At the r2SCAN+rVV10 level, orthorhombic WPt (space group Pmma) (without spin polarization) shows a formation energy per atom of -0.25 eV atom⁻¹. According to r2SCAN meta-GGA, Ba2PtAg (space group Pmmn) has a formation energy per atom of -0.58 eV atom⁻¹. At the r2SCAN meta-GGA level, monoclinic BeGa2I4 (space group P2_1) shows a formation energy per atom of -0.45 eV atom⁻¹. At the r2SCAN meta-GGA level, monoclinic PuCo3 (space group C2/m) shows a formation energy per atom of -0.05 eV atom⁻¹. At the r2SCAN+rVV10 level, tetragonal LiBiF4 (space group I4_1/a) shows a formation energy per atom of -2.84 eV atom⁻¹. At the r2SCAN meta-GGA level, trigonal DyGa2Te2 (space group P-3m1) shows a formation energy per atom of -0.83 eV atom⁻¹. At the r2SCAN meta-GGA level, Os3IrB4 (space group Amm2) shows a formation energy per atom of -0.25 eV atom⁻¹. At the r2SCAN+rVV10 level, orthorhombic LaAu2 (space group Imma) shows a formation energy per atom of -0.86 eV atom⁻¹. At the r2SCAN meta-GGA level, tetragonal Al3BAs4O16 (space group I-4) shows a formation energy per atom of -2.07 eV atom⁻¹. At the r2SCAN+rVV10 level, tetragonal TlSn2Br5 (space group I4/mcm) shows a formation energy per atom of -0.89 eV atom⁻¹. At the r2SCAN meta-GGA level, orthorhombic Li2CdCl4 (space group Cmmm) shows a formation energy per atom of -1.76 eV atom⁻¹. At the r2SCAN meta-GGA level, KGaH2 (space group Pnma) shows a formation energy per atom of -0.31 eV atom⁻¹. At the r2SCAN meta-GGA level, LiYTiO4 (space group Pnma) shows a formation energy per atom of -3.29 eV atom⁻¹. According to r2SCAN+rVV10, rhombohedral GeNF (space group R-3m) has a formation energy per atom of -1.12 eV atom⁻¹. At the r2SCAN meta-GGA level, NdSF (space group P4/nmm) shows a formation energy per atom of -3.36 eV atom⁻¹. According to r2SCAN meta-GGA, monoclinic Cu5Ga3S7 (space group Cm) (without spin polarization) has a formation energy per atom of -0.56 eV atom⁻¹. At the r2SCAN meta-GGA level, orthorhombic Ca2CuNiN2 (space group Pmmm) shows a formation energy per atom of -0.71 eV atom⁻¹. According to r2SCAN+rVV10, tetragonal LaSb2 (lanthanum diantimonide) (space group I4/mmm) has a formation energy per atom of -0.84 eV atom⁻¹. When LaSb2 (Cmce) is measured, the formation enthalpy is -276 kJ/mol (300 K, direct-reaction isoperibol calorimetry). At the r2SCAN+rVV10 level, LiPbIO6 (space group P312) shows a formation energy per atom of -0.84 eV atom⁻¹. At the r2SCAN meta-GGA level, sanmartinite (zinc tungstate) shows a formation energy per atom of -2.14 eV atom⁻¹. In the lab, it shows a formation enthalpy of -1230.9 kJ/mol, or -2.1262 eV/atom (monoclinic, 298 K). At the r2SCAN meta-GGA level, monoclinic VNi2Pd4Pt3 (space group Pm) shows a formation energy per atom of -0.19 eV atom⁻¹. At the r2SCAN meta-GGA level, hexagonal Sr2Au3TaO6 (space group P6_322) shows a formation energy per atom of -2.05 eV atom⁻¹. At the r2SCAN meta-GGA level, hexagonal NdCuO2 (space group P6_3/mmc) shows a formation energy per atom of -2.45 eV atom⁻¹. At the r2SCAN+rVV10 level, trigonal BiSeI (bismuth selenoiodide) (space group P3m1) shows a formation energy per atom of -0.48 eV atom⁻¹. In the lab, BiSeI (Pnma) shows a formation enthalpy of -102.7 kJ/mol (powder, 298 K, EMF of concentration cells). At the DFT (PBE) level, tetragonal Ta4N5 (space group I4/m) shows a formation energy per atom of -1.08 eV atom⁻¹. According to DFT (PBE), hexagonal Li2Ir (space group P6/mmm) has a formation energy per atom of -0.20 eV atom⁻¹. According to r2SCAN+rVV10, Ca2CuZn2P3 (space group P63/mmc) has a formation energy per atom of -0.91 eV atom⁻¹. At the r2SCAN+rVV10 level, orthorhombic YIr (space group Cmcm) shows a formation energy per atom of -0.77 eV atom⁻¹. In experiments on YIr (Pm-3m), the formation enthalpy is -132 kJ/mol (powder, direct synthesis calorimetry at 1473 K). At the r2SCAN meta-GGA level, orthorhombic PbLu3V4O16 (space group Amm2) shows a formation energy per atom of -2.90 eV atom⁻¹. At the r2SCAN meta-GGA level, Li2RaBaH6 (space group P4/mmm) shows a formation energy per atom of -0.59 eV atom⁻¹. According to r2SCAN meta-GGA, PdHf2Te2 (space group I4/mmm) has a formation energy per atom of -0.66 eV atom⁻¹. According to r2SCAN+rVV10, orthorhombic InOF (indium oxyfluoride) (space group Fddd) has a formation energy per atom of -2.28 eV atom⁻¹.